First-principles data

Formula & Symmetry & lab value & Method & Result \\
\hline
mercurous sulfate & No. 13 & - & PBE0 & computed direct gap E_g^dir 4.95 eV \\
cesium gadolinium zinc telluride (CsGdZnTe3) & No. 63 & a = 4.416, b = 16.715, c = 11.699 Å (153 K, diffraction, on the paper's own axes) & optB86b-vdW & unit-cell parameter a 4.407 angstrom; cell length b 16.639 angstrom; lattice parameter c 11.683 angstrom \\
thorium dioxide & No. 225 & bulk modulus 193 GPa (single crystal, 298 K, from ultrasonic single-crystal constants) & r2SCAN, Reuss's bound at 300 K & bulk modulus 193 GPa \\
TbN & Fm-3m & formation enthalpy -332 kJ/mol (rock salt) & B3LYP & ΔH_f -1.79 eV/atom \\
beta-magnesium molybdate & No. 12 & volume 13.23 Å³/atom (293 K, diffraction) & BLYP & mean atomic volume 14.2 Å³/atom \\
rock-salt cerium nitride & - & volume 15.73 Å³/atom (diffraction) & optB88-vdW & mean atomic volume 16.2 Å³/atom \\
C15 ZrCo2 & No. 227 & - & LAK & net magnetization 0.80 μB per atom \\
cubic scandium oxide & - & a = 9.845 Å (cubic) & rev-vdW-DF2 & unit-cell parameter a 9.840 angstrom \\